First-principles data

Cd4S3Te (Cm), -1.5% uniaxial strain along [100] by HSE06 → a-axis lattice constant 15.57 Å, b 4.309 Å, length of lattice vector c 7.396 Å, ρ 5.061 g/cm³, avg. NN distance r_NN 2.584 Å, min. S–1NN distance 2.535 Å
rhombohedral Sr4As2BrI (R-3m, no. 166) by r2SCAN → a-axis lattice constant 4.584 Å, length of lattice vector c 45.75 Å, ρ 4.231 g/cm³, avg. NN distance r_NN 3.174 Å
monoclinic In3GaP2Sb2 (Cm, no. 8), at 1 gigapascals by r2SCAN → a-axis lattice constant 14.30 Å, b 4.286 Å, length of lattice vector c 7.466 Å, ρ 5.308 g/cm³, avg. NN distance r_NN 2.548 Å, min. In–1NN distance 2.518 Å
monoclinic CaSn2Ge2 (C2/m, no. 12) by r2SCAN → a-axis lattice constant 7.967 Å, b 4.920 Å, length of lattice vector c 6.725 Å, ρ 5.326 g/cm³, avg. NN distance r_NN 2.836 Å, average distance from Sn to its 4 nearest neighbors 2.818 Å
hexagonal Ta3V2CN4 (P-6m2, no. 187) by r2SCAN → a-axis lattice constant 2.892 Å, length of lattice vector c 13.91 Å, ρ 11.75 g/cm³, avg. NN distance r_NN 2.162 Å
rhombohedral MgZn3O4 (R-3m, no. 166), at 2 gigapascals by r2SCAN → a-axis lattice constant 3.001 Å, length of lattice vector c 29.37 Å, ρ 6.186 g/cm³, avg. NN distance r_NN 2.115 Å, min. Zn–1NN distance 2.128 Å, longest Zn–neighbour distance in the first coordination sphere 2.137 Å
zincblende CdS by r2SCAN → a-axis lattice constant 5.878 Å, ρ 4.725 g/cm³, avg. NN distance r_NN 2.545 Å, average distance from S to its 4 nearest neighbors 2.545 Å; vs experimental value: a = 5.82 Å (zincblende, synthetic), density 4.82 g/cm³ (cubic)
InGeTe (C2/m) by r²SCAN+rVV10 → a-axis lattice constant 7.257 Å, b 4.193 Å, length of lattice vector c 12.49 Å, ρ 5.609 g/cm³, avg. NN distance r_NN 2.657 Å, average distance from Ge to its 4 nearest neighbors 2.557 Å
AlBP2 (Pmn21) by r2SCAN → a-axis lattice constant 3.470 Å, b 6.316 Å, length of lattice vector c 5.733 Å, ρ 2.636 g/cm³, avg. NN distance r_NN 2.075 Å, min. P–1NN distance 1.974 Å
MnPd2In (Fm-3m), at 10 GPa by r2SCAN → a-axis lattice constant 6.245 Å, ρ 10.43 g/cm³, avg. NN distance r_NN 2.704 Å, min. Pd–1NN distance 2.704 Å, longest Pd–neighbour distance in the first coordination sphere 2.704 Å, ΔV/V -6.053 %; vs experimental value: MnPd2In (Fm-3m) at ambient pressure: a = 6.373 Å (polycrystal, X-ray diffraction)
tetragonal YAu5 (P4/mmm, no. 123) by r2SCAN → a-axis lattice constant 3.658 Å, length of lattice vector c 8.703 Å, ρ 15.31 g/cm³, avg. NN distance r_NN 2.826 Å
orthorhombic KTlInTaSe4 (I222, no. 23) by r2SCAN → a-axis lattice constant 7.846 Å, b 7.964 Å, length of lattice vector c 8.055 Å, ρ 5.642 g/cm³, avg. NN distance r_NN 2.721 Å
rhombohedral Sr2PdCu (R3m, no. 160) by r2SCAN → a-axis lattice constant 4.373 Å, length of lattice vector c 23.42 Å, ρ 4.435 g/cm³, avg. NN distance r_NN 2.858 Å
alpha-quartz SiO2 (P3221, no. 154), (0001) biaxial strain, ε = -1% by r2SCAN → a-axis lattice constant 4.870 Å, length of lattice vector c 5.430 Å, ρ 2.683 g/cm³, avg. NN distance r_NN 1.611 Å, min. O–1NN distance 1.611 Å, longest O–neighbour distance in the first coordination sphere 1.616 Å; vs experimental value: unstrained SiO2 (α-quartz, P3121): a = 4.9, c = 5.397 Å (single crystal); unstrained SiO2 (β-quartz (low-temperature, trigonal), P3121): density 2.65 g/cm³ (298 K)
tetragonal GaBAs2 (P-4m2, no. 115) by r2SCAN → a-axis lattice constant 3.661 Å, length of lattice vector c 5.363 Å, ρ 5.322 g/cm³, avg. NN distance r_NN 2.217 Å, min. B–1NN distance 2.161 Å, longest B–neighbour distance in the first coordination sphere 2.161 Å
CdZn5S4Se2 (P3m1) by r2SCAN → a-axis lattice constant 3.924 Å, length of lattice vector c 19.36 Å, ρ 4.666 g/cm³, avg. NN distance r_NN 2.363 Å, min. Se–1NN distance 2.430 Å, longest Se–neighbour distance in the first coordination sphere 2.635 Å
trigonal Fr2KBr3 (P-3m1, no. 164) by r2SCAN → a-axis lattice constant 5.033 Å, length of lattice vector c 12.64 Å, ρ 4.340 g/cm³, avg. NN distance r_NN 3.543 Å, average distance from Br to its 6 nearest neighbors 3.595 Å
trigonal Al2BPAs2 (P3m1, no. 156), at 3 gigapascals by r2SCAN → a-axis lattice constant 3.712 Å, length of lattice vector c 9.314 Å, ρ 3.669 g/cm³, avg. NN distance r_NN 2.231 Å, min. P–1NN distance 2.222 Å, longest P–neighbour distance in the first coordination sphere 2.341 Å
rhombohedral In2Ga3Al2As7 (R3m, no. 160) by r2SCAN → a-axis lattice constant 4.097 Å, length of lattice vector c 70.46 Å, ρ 4.948 g/cm³, avg. NN distance r_NN 2.484 Å
trigonal SnS (P3m1, no. 156), (0001) biaxial strain, ε = +0.75% by r²SCAN+rVV10 → a-axis lattice constant 3.781 Å, ρ 4.501 g/cm³, avg. NN distance r_NN 2.625 Å, min. Sn–1NN distance 2.625 Å, longest Sn–neighbour distance in the first coordination sphere 2.625 Å, perpendicular strain ε_⊥ along the (0001) normal -0.917 %; vs experimental value: unstrained SnS (Pnma): density 5.08 g/cm³ (288 to 298 K)
wurtzite AlP (P63mc, no. 186), (0001) biaxial strain, ε = -1% by r2SCAN → a-axis lattice constant 3.823 Å, length of lattice vector c 6.376 Å, ρ 2.385 g/cm³, avg. NN distance r_NN 2.353 Å, min. Al–1NN distance 2.353 Å, longest Al–neighbour distance in the first coordination sphere 2.374 Å; vs experimental value: unstrained AlP (zincblende, F-43m): density 2.42 g/cm³ (298 K)
orthorhombic Mg2GeO4 (Imma, no. 74), at 16 gigapascals by r2SCAN → a-axis lattice constant 5.673 Å, b 11.48 Å, length of lattice vector c 8.107 Å, ρ 4.662 g/cm³, avg. NN distance r_NN 1.825 Å, min. O–1NN distance 1.728 Å; vs experimental value: Mg2GeO4 (olivine, Pnma) at ambient pressure: density 4.04 g/cm³
rhombohedral Sc5N4 (R-3m, no. 166) by r²SCAN+D3(BJ) → a-axis lattice constant 3.190 Å, length of lattice vector c 39.07 Å, ρ 4.064 g/cm³, avg. NN distance r_NN 2.184 Å
rhombohedral LiMgH3 (R3c, no. 161) by r2SCAN → a-axis lattice constant 4.937 Å, length of lattice vector c 13.30 Å, ρ 1.216 g/cm³, avg. NN distance r_NN 1.918 Å, min. Li–1NN distance 1.928 Å, longest Li–neighbour distance in the first coordination sphere 2.072 Å